DFT results

- GaGe8Si3 [P1], close pair: optB86b-vdW calculated gap between filled and empty levels 0.000 eV
- rhombohedral Al1 Co1(101̄0) [R3̄m, no. 166], 4.6 Å film: PBEsol density of states within about 0.2 eV of the Fermi level 0.753 states/eV per atom, spin polarisation near the Fermi level -21.10 %, largest spin moment on one atom 1.336 μB
- trigonal Nb1 S2 Se2 W1 [P3m1, no. 156], neutral Li at an interstitial site, 24-atom cell: PBE (remark: doubtful) density of states within about 0.4 eV of the Fermi level 0.301 states/eV per atom
- Cd3Hg2Se5 [I-4m2], (100) surface, 4.3 Å film: LDA calculated band gap 1.73 eV
- 3C-SiC [F-43m], Al substituting for Si, 1 in 27: LDA substitution energy 1.82 eV
- MgSiO₃ perovskite(100), 4.9 Å film: PBEsol electron affinity 2.66 eV
- orthorhombic ordered Cd₀.₅Zn₀.₅S₀.₅Se₀.₅ [Pmm2, no. 25]: HSE06@PBE calculated band gap 1.75 eV; vs experimental value: Cd0.5Zn0.5S0.5Se0.5 (wurtzite, P63mc): band gap 2.45 eV (film, 300 K, optical transmission)
- monoclinic ordered BiSbSe₁.₅Te₁.₅ [Cm, no. 8], free-standing 2D crystal, 2 layers: PBE+D3(BJ) mean distance to the nearest neighbour 2.912 Å, height between the outermost atoms 17.24 Å, mean spacing of the layers 9.815 Å
- 1T-TiSe₂, La replacing Ti, 1 in 9: r2SCAN+D3(BJ) lattice constant a 3.644 Å, lattice constant c 5.962 Å, mean distance from the doped site to its 6 nearest neighbours 2.895 Å, change in volume per atom 4.843 %
- cubic ordered Al₀.₂₅Ga₀.₇₅P [P4̄3m, no. 215]: PBEsol volume 20.2 Å³ per atom
- hexagonal Fe3 Sn1(0001) [P6₃/mmc, no. 194], 6.4 Å film: PBEsol work function 4.67 eV
- α-GeTe, neutral Te monovacancy, 32-atom cell, Te-rich: r2SCAN (remark: doubtful: it includes the strain energy of another functional's geometry) formation energy 2.89 eV
- rhombohedral ordered Sn₀.₂₅Ge₀.₇₅ [R3m, no. 160]: PET-MAD-S 1.6 (machine-learned potential) formation energy 0.05 eV per atom
- orthorhombic GeS [Pnma, no. 62], free-standing 2D crystal, 1 layer: rev-vdW-DF2 electron affinity 3.52 eV; vs experimental value: GeS (Pnma): electron affinity 4.11 eV (photoemission ionisation energy minus band gap)
- rhombohedral Bi1 Sb1 Se1 Te2 [R3m, no. 160], free-standing 2D crystal, 3 layers: PBE+D3(BJ) mean distance to the nearest neighbour 3.014 Å, height between the outermost atoms 26.89 Å, mean spacing of the layers 9.873 Å
- orthorhombic B2 C1 Lu1 Ni2 [Fmmm, no. 69]: PBE density of states within about 0.4 eV of the Fermi level 0.385 states/eV per atom